Simulation summary

[HSEsol] GdAg4Ir3(SO4)8 (C2/m, #12) (remark: the magnetic order is undecided): site magnetic moment (max.) = 6.83 μ_B, volume magnetization μ0M = 0.13 T
[r2SCAN] Zr5MnSi3 (zirconium manganese silicide) (P-62m, #189): site magnetic moment (max.) = 3.54 μ_B, volume magnetization μ0M = 0.00 T, Fermi-level spin polarization magnitude = 0.00 %, min(E_non-FM) − EFM = -40 meV per magnetic atom
[r2SCAN] CoRuTe4 (P21/c): site magnetic moment (max.) = 1.18 μ_B, volume magnetization μ0M = 0.08 T, Fermi-level spin polarization magnitude = 90 %, min(E_non-FM) − EFM = 16 meV per magnetic atom
[r²SCAN+U] La2MnHfO6 (lanthanum manganese hafnium oxide) (P2_1/c, #14): site magnetic moment (max.) = 4.25 μ_B, volume magnetization μ0M = 0.00 T, min(E_non-FM) − EFM = -2 meV per magnetic atom
[r²SCANh] Ba15Sr8EuAs16 (barium strontium europium arsenide) (P1, #1): site magnetic moment (max.) = 6.92 μ_B, volume magnetization μ0M = 0.05 T
[PBEsol] Pd2IrO6 (palladium iridium oxide) (P4_2/mnm, #136) (remark: the magnetic order is undecided): site magnetic moment (max.) = 0.24 μ_B, volume magnetization μ0M = 0.00 T, Fermi-level spin polarization magnitude = 0.00 %, min(E_non-FM) − EFM = -2 meV per magnetic atom
[r2SCAN] LuMnP (lutetium manganese phosphide) (Pnma, #62): site magnetic moment (max.) = 3.30 μ_B, volume magnetization μ0M = 0.70 T, Fermi-level spin polarization magnitude = 91 %, min(E_non-FM) − EFM = 31 meV per magnetic atom
[r2SCAN] Eu6Cl3F11 (Pm, #6) (remark: the magnetic order is undecided): site magnetic moment (max.) = 6.51 μ_B, volume magnetization μ0M = 1.34 T, Fermi-level spin polarization magnitude = 100 %, min(E_non-FM) − EFM = 0.0 meV per magnetic atom
[r2SCAN] CeIn7(BO3)8 (R-3) (remark: the magnetic order is undecided): site magnetic moment (max.) = 0.95 μ_B, volume magnetization μ0M = 0.03 T, min(E_non-FM) − EFM = 0.0 meV per magnetic atom
[r2SCAN] Mn3FeRh4PdHg3 (Pmm2, #25) (remark: the magnetic order is undecided): site magnetic moment (max.) = 3.94 μ_B, volume magnetization μ0M = 1.05 T, Fermi-level spin polarization magnitude = 37 %, min(E_non-FM) − EFM = 1 meV per magnetic atom
[r2SCAN] La3Si2 (lanthanum silicide) (R-3, #148) (remark: the magnetic order is undecided): site magnetic moment (max.) = 0.28 μ_B, volume magnetization μ0M = 0.18 T, Fermi-level spin polarization magnitude = 58 %, min(E_non-FM) − EFM = 1 meV per magnetic atom
[r2SCAN] Sc6Mg2B8F (P3m1) (remark: the magnetic order is undecided): site magnetic moment (max.) = 0.08 μ_B, volume magnetization μ0M = 0.03 T, Fermi-level spin polarization magnitude = 0.00 %
[r2SCAN] Si24O48(O2) (R3m) (remark: the magnetic order is undecided): site magnetic moment (max.) = 0.58 μ_B, volume magnetization μ0M = 0.01 T, min(E_non-FM) − EFM = 0.0 meV per magnetic atom
[r2SCAN] ZrCoH3 (Cmcm): site magnetic moment (max.) = 1.17 μ_B, volume magnetization μ0M = 0.00 T, Fermi-level spin polarization magnitude = 0.00 %, min(E_non-FM) − EFM = -58 meV per magnetic atom
[r2SCAN] bilayer Ruddlesden–Popper Sr3Ir2O7 (C2/c, #15): site magnetic moment (max.) = 0.35 μ_B, volume magnetization μ0M = 0.00 T, min(E_non-FM) − EFM = -4 meV per magnetic atom [experiment: ordered moment = 0.36 μB (monoclinic bilayer Ruddlesden-Popper, single crystal, for Ir, neutron diffraction)]
[r2SCAN] BaRuO3 (barium ruthenium oxide) (Cmcm, #63): site magnetic moment (max.) = 0.85 μ_B, volume magnetization μ0M = 0.00 T, min(E_non-FM) − EFM = -134 meV per magnetic atom [experiment: BaRuO3 (3C cubic perovskite, Pm-3m): saturation moment per atom = 0.16 μB]
[r2SCAN] Zr3Ti7Si6 (zirconium titanium silicide) (P-62m, #189): site magnetic moment (max.) = 0.26 μ_B, volume magnetization μ0M = 0.00 T, Fermi-level spin polarization magnitude = 0.00 %, min(E_non-FM) − EFM = -4 meV per magnetic atom
[r2SCAN] Ca7Ag24CuF48 (calcium silver copper fluoride) (Cm, #8): site magnetic moment (max.) = 0.72 μ_B, volume magnetization μ0M = 0.06 T, Fermi-level spin polarization magnitude = 100 %, min(E_non-FM) − EFM = -4.7 meV per magnetic atom
[r²SCAN+rVV10] Tl7RuP8O16F16 (C2/m, #12): site magnetic moment (max.) = 0.68 μ_B, volume magnetization μ0M = 0.02 T
[HSE06] RbCu9MgMnSb4S13 (C2, #5) (remark: the magnetic order is undecided): site magnetic moment (max.) = 4.26 μ_B, volume magnetization μ0M = 0.09 T, min(E_non-FM) − EFM = 0.0 meV per magnetic atom
[r2SCAN] Mo16Ru19Ir18Zn27 intermetallic (P-4m2, #115) (remark: the magnetic order is undecided): site magnetic moment (max.) = 0.35 μ_B, volume magnetization μ0M = 0.01 T, Fermi-level spin polarization magnitude = 1 %, min(E_non-FM) − EFM = 0.0 meV per magnetic atom
[r2SCAN] Co5Al4P2 (cobalt aluminum phosphide) (P-3m1, #164) (remark: the magnetic order is undecided): site magnetic moment (max.) = 0.96 μ_B, volume magnetization μ0M = 0.00 T, Fermi-level spin polarization magnitude = 0.00 %, min(E_non-FM) − EFM = -3 meV per magnetic atom
[r2SCAN] Zn3CoSe4 (zinc cobalt selenide) (P-4m2, #115): site magnetic moment (max.) = 2.31 μ_B, volume magnetization μ0M = 0.00 T, min(E_non-FM) − EFM = -110 meV per magnetic atom
[r²SCAN+U] double perovskite Ca2FeTaO6: site magnetic moment (max.) = 4.03 μ_B, volume magnetization μ0M = 0.00 T, min(E_non-FM) − EFM = -19 meV per magnetic atom